DFT results

Compound; Space group; Functional; Remark; Result; experimental value
Mn2ReN3; P63/mmc; r2SCAN meta-GGA; -; "maximum atomic magnetic moment μ_max 3.34 μ_B; magnetization 0.00 T; modulus of the electron spin polarization P(E_F) 0.0 %; energy gain of the FM state over the most stable alternative spin configuration -493.7 meV per magnetic atom"; -
triclinic Ca4Mn2RuO9; P1; r2SCAN+U; -; "maximum atomic magnetic moment μ_max 3.95 μ_B; magnetization 0.00 T; energy gain of the FM state over the most stable alternative spin configuration -90 meV per magnetic atom"; -
tetragonal KMn4Sb3; P4/mmm; r2SCAN+rVV10; -; "maximum atomic magnetic moment μ_max 4.15 μ_B; magnetization 0.00 T; energy gain of the FM state over the most stable alternative spin configuration -290 meV per magnetic atom"; -
NiOsF6; R-3; r2SCAN+U; -; "maximum atomic magnetic moment μ_max 1.73 μ_B; magnetization 0.00 T"; -
Li2V3O7; P1; r2SCAN meta-GGA; -; "maximum atomic magnetic moment μ_max 0.79 μ_B; magnetization 0.00 T; energy gain of the FM state over the most stable alternative spin configuration -8 meV per magnetic atom"; -
monoclinic dicalcium ruthenate; P2_1/c; r2SCAN meta-GGA; the magnetic order is undecided; "maximum atomic magnetic moment μ_max 1.12 μ_B; magnetization 0.27 T; modulus of the electron spin polarization P(E_F) 100 %; energy gain of the FM state over the most stable alternative spin configuration 1 meV per magnetic atom"; Ca2RuO4 (Pbca): ordered moment 1.3 μB (for Ru, by neutron diffraction, on a powder)
FeV3O9; C2/c; r2SCAN+U; -; "maximum atomic magnetic moment μ_max 4.01 μ_B; magnetization 0.00 T; energy gain of the FM state over the most stable alternative spin configuration -10 meV per magnetic atom"; -
cubic NaOsO3; Im-3; r2SCAN meta-GGA; -; "maximum atomic magnetic moment μ_max 1.04 μ_B; magnetization 0.00 T; energy gain of the FM state over the most stable alternative spin configuration -198 meV per magnetic atom"; NaOsO3 (perovskite, Pnma): ordered moment 1 μB (for Os)
monoclinic Ca3CoRhO6; C2/c; r2SCAN+U; the magnetic order is undecided; "maximum atomic magnetic moment μ_max 2.65 μ_B; magnetization 0.00 T; energy gain of the FM state over the most stable alternative spin configuration -1 meV per magnetic atom"; Ca3CoRhO6 (R-3c): ordered moment 3.7 μB (for Co, along c, ordered trigonal prismatic Co site, neutron diffraction), saturation moment per atom 0.3636 μB (in a saturating field, field-induced saturation magnetisation)
rhombohedral CsReF6; R-3m; DFT (PBE); -; "maximum atomic magnetic moment μ_max 0.92 μ_B; magnetization 0.14 T; modulus of the electron spin polarization P(E_F) 100 %; energy gain of the FM state over the most stable alternative spin configuration 2 meV per magnetic atom"; -
monoclinic Cs2BaEuCl6; P2_1/c; DFT (PBE); -; "maximum atomic magnetic moment μ_max 6.84 μ_B; magnetization 0.21 T; energy gain of the FM state over the most stable alternative spin configuration 0.0 meV per magnetic atom"; -
Ca5As3; I4/mcm; DFT (PBE); -; "maximum atomic magnetic moment μ_max 0.05 μ_B; magnetization 0.05 T; modulus of the electron spin polarization P(E_F) 36 %; energy gain of the FM state over the most stable alternative spin configuration 18 meV per magnetic atom"; -
MnCrMoO6; P42nm; r2SCAN meta-GGA; -; "maximum atomic magnetic moment μ_max 2.70 μ_B; magnetization 0.00 T; energy gain of the FM state over the most stable alternative spin configuration -18 meV per magnetic atom"; -
NiMnTeO6; P42nm; HSE06 hybrid DFT; -; "maximum atomic magnetic moment μ_max 2.68 μ_B; magnetization 0.64 T; energy gain of the FM state over the most stable alternative spin configuration 1 meV per magnetic atom"; -
orthorhombic Y2InAs; Pmmn; r2SCAN meta-GGA; -; "maximum atomic magnetic moment μ_max 0.15 μ_B; magnetization 0.02 T; modulus of the electron spin polarization P(E_F) 1 %; energy gain of the FM state over the most stable alternative spin configuration 23 meV per magnetic atom"; -
hexagonal GdHS; P6_3/mmc; r2SCAN meta-GGA; -; "maximum atomic magnetic moment μ_max 6.84 μ_B; magnetization 0.00 T; energy gain of the FM state over the most stable alternative spin configuration -8 meV per magnetic atom"; -